compound & space group & system & functional & remark & result & experimental value \\
\hline
InGaNAs & R3m & - & SevenNet-l3i5 (machine-learned potential) & - & formation energy -0.08 eV/atom & - \\
rhombohedral GaInO$_{3}$ & R3c, #161 & +0.8% biaxial strain in the (11-20) plane & DFT (LDA) & - & calculated smallest direct gap 1.673 eV & unstrained GaInO3 (β-Ga2O3 type, C2/m): band gap 3.3 eV (approximate) \\
tetragonal FeTe & P4/nmm, #129 & - & rVV10 & without LO-TO splitting & highest zone-center phonon frequency 262 cm-1 & - \\
rhombohedral HgGeSb$_{2}$ & R3m, #160 & - & MACE-MPA-0 (machine-learned potential) & - & formation energy 0.15 eV/atom & - \\
Zr3W3C5 & Cm & - & DFT (r2SCAN) & - & mean distance from the Zr site to its 5 nearest neighbours 2.302 Å & - \\
tetragonal TiBaO$_{3}$ & P4mm, #99 & - & DFT (PBEsol) & doubtful & hole mass (harmonic mean over directions) 1.174 m_e & - \\
monoclinic Cu$_{3}$NbLi$_{4}$O$_{8}$ & C2/m, #12 & - & DFT (PBEsol) & - & formation energy -1.58 eV/atom & - \\
cubic PtCo & Pm$\bar{3}$m, #221 & - & DFT (PBE) & without LO-TO splitting & highest zone-center phonon frequency 196 cm-1 & - \\
trigonal Ga$_{2}$Hg$_{2}$SSe$_{3}$ & P3m1, #156 & - & PBE+D3(BJ) & - & density 6.896 g/cm³; mean distance to the nearest neighbour 2.566 Å; lattice constant a 3.644 Å; lattice constant c 16.95 Å; mean distance from the Hg site to its 4 nearest neighbours 2.760 Å & - \\
tetragonal Al$_{7}$SrBaGe & P4mm, #99 & - & DFT (PBEsol) & doubtful: it includes the strain energy of another functional's geometry & formation energy -0.25 eV/atom & - \\
CsCl-type MgAu & - & - & DFT (PBEsol) & - & melting point 1352 K; Poisson's ratio (Hill average) 0.344 & melting point 1423 K \\
trigonal ordered InP$_{0.5}$As$_{0.5}$ & P3m1, #156 & +3% biaxial strain in the (0001) plane & DFT (r2SCAN) & - & lattice constant a 4.375 Å; lattice constant c 20.46 Å; density 4.929 g/cm³; mean distance to the nearest neighbour 2.604 Å; shortest distance from In to its first shell of neighbours 2.564 Å; longest distance from In to its first shell of neighbours 2.666 Å & - \\
monoclinic SnPdAg$_{2}$ & Pm, #6 & - & DFT (PBE) & - & density of states within about 0.2 eV of the Fermi level 0.379 states/eV per atom & - \\
rhombohedral Al$_{6}$TeO$_{12}$ & R$\bar{3}$, #148 & - & HSE06@PBE & - & calculated band gap 5.26 eV & - \\
orthorhombic BC$_{2}$O & Pmm2, #25 & on the lattice of BC2N & revPBE & - & density of states within about 0.2 eV of the Fermi level 0.212 states/eV per atom; mean Fermi velocity 5.609 10⁵ m/s & - \\
monoclinic AlBP$_{2}$ & Pm, #6 & -0.5% uniaxial strain along [001] & DFT (PBE) & doubtful & mean electron effective mass 0.38 m_e & - \\